| Compound | Symmetry | System | Theory | Remark | Result | experimental value |
|---|---|---|---|---|---|---|
| tetragonal TiGeO4 | I-4m2 | - | PET-OMat-S (machine-learned potential) | - | average volume per atom 11.4 Å^3/atom | - |
| tetragonal Ru2LaBaGe2 | P4mm | - | HSE12s | - | theoretical bandgap energy 0.00 eV | - |
| halite (NaCl) | - | +1.6% biaxial strain in the (110) plane | HSE | - | theoretical bandgap energy 6.41 eV | unstrained NaCl (Fm-3m): band gap 8.5 eV |
| Hg4SSe3 | R3m | - | MACE-MPA-0 (machine-learned potential) | - | average volume per atom 30.1 Å^3/atom | - |
| tetragonal BiAu2CuSe4 | I-42m | - | HSE | - | average volume per atom 26.2 Å^3/atom | - |
| orthorhombic Al3PSb2 | Imm2 | - | LDA | - | E_form -0.31 eV per atom | - |
| tetragonal InAu2Ag | P4/mmm | - | GGA-PBEsol | - | average volume per atom 17.9 Å^3/atom | - |
| Al2PAsO8 | Cmmm | - | r2SCAN+D3(BJ) | - | average volume per atom 8.4 Å^3/atom | - |
| rhombohedral LaSrAsS | R3m | +3.6% shear strain between [11-20] and [0001] | M06-SX | - | theoretical E_g^dir 1.702 eV | - |
| orthorhombic In2B2N3As | Pmm2 | - | LAK | - | density of states N(E) averaged over approximately E_F ± 0.2 eV 0.236 states/eV per atom | - |
| Cu3TaS2Te2 | Cmm2 | - | GGA-PBEsol | without LO-TO splitting | highest Γ-point phonon frequency 403 cm-1 | - |
| tetragonal Zn2BeCdO4 | I-42m | - | MS0 | - | hole effective mass m_h* harmonically averaged over directions 0.747 m_0 | - |
| tetragonal Mg2Hg2Sr | I4/mmm | - | GGA-PBEsol | without LO-TO splitting | highest Γ-point phonon frequency 240 cm-1 | - |
| tetragonal Ag2BaGe2 | I4/mmm | - | HSE | - | density of states N(E) averaged over approximately E_F ± 0.2 eV 0.316 states/eV per atom | - |
| tetragonal Sc2PSe | P4/mmm | - | GGA-PBEsol | without LO-TO splitting | highest Γ-point phonon frequency 311 cm-1 | - |
| Co5Al3 | Im-3m | - | GGA-PBEsol | without LO-TO splitting | highest Γ-point phonon frequency 409 cm-1 | - |
| cubic Y4O | Pm-3m | - | LDA | - | ν_H 0.311; longitudinal sound velocity v_l (polycrystalline) 4.535 km s⁻¹; transverse acoustic velocity v_T in polycrystalline form 2.375 km s⁻¹; θ_D from elastic constants 281.0 K | - |
| cubic Cu2P | Fm-3m | - | r2SCAN-L | - | density of states N(E) averaged over approximately E_F ± 0.4 eV 0.422 states/eV per atom | - |
| orthorhombic TiZn2O4 | Imma | on the lattice of Zn2HfO4 | HSE12s+SOC | - | theoretical E_g^dir 3.988 eV | unstrained TiZn2O4 (cubic inverse spinel, Fd-3m): optical gap 3.56 eV (direct Tauc plot, phase assigned within multiphase powder, diffuse reflectance Tauc plot) |
| rhombohedral RhInF6 | R-3 | - | r2SCAN+SOC | doubtful | hole effective mass m_h* harmonically averaged over directions 9.134 m_0 | - |
| monoclinic Sr5BaSPo3Te2 | Cm | - | PET-MAD-S 1.6 (machine-learned potential) | - | bulk modulus 35 GPa | - |
| monoclinic VCa2AsO7 | Cm | - | r2SCAN+D3(BJ) | without LO-TO splitting | highest Γ-point phonon frequency 943 cm-1 | - |
| zincblende MgTe | - | - | GGA-PBEsol | - | low-frequency dielectric constant 7.9 | MgTe (β, wurtzite, P63mc): static permittivity 6.1 |
| monoclinic GaInAlBAs4 | Pm | - | PBEsol+D4 | - | E_form -0.07 eV per atom | - |
| tetragonal Ni2Co2GeSi | P4mm | on the lattice of Pd2Ni2GeSi | r²SCAN | doubtful: the cells may be in different spin or electronic states, so their differences needn't come from the stated change | density of states N(E) averaged over approximately E_F ± 0.2 eV 0.265 states/eV per atom; spin polarization near the Fermi level -11.76 % | - |
| monoclinic AgYCaSrSe4 | P2/m | - | MS0 | - | average volume per atom 26.6 Å^3/atom | - |
| trigonal Cd4Mg2SeTe5 | P3m1 | - | LDA | - | average volume per atom 31.5 Å^3/atom | - |
| hexagonal IrRu2 | P-6m2 | - | PET-OMat-S (machine-learned potential) | - | lowest optical-branch frequency at the BZ center (negative for an imaginary mode) 75.30 cm-1 | - |
| rhombohedral RhCsTe2 | R-3m | - | r²SCAN | - | electron effective mass m* 0.24 m_0 | - |
| tetragonal InZrMg2 | P4/mmm | - | GGA-PBEsol | - | ρ(300 K) 16.8 uOhm cm | - |
| orthorhombic AgBaSO | Pmmm | - | MACE-MPA-0 (machine-learned potential) | - | average volume per atom 22.5 Å^3/atom | - |
| zircon-type VLuO4 | - | +1.2% uniaxial strain along [001] | GGA-PBEsol | - | lowest optical-branch frequency at the BZ center (negative for an imaginary mode) 95.64 cm-1; average electronic part of the relative permittivity 4.497; zero-frequency electronic refractive index (directional average) 2.121; birefringence Δn (n_e − n_o) 0.195 | - |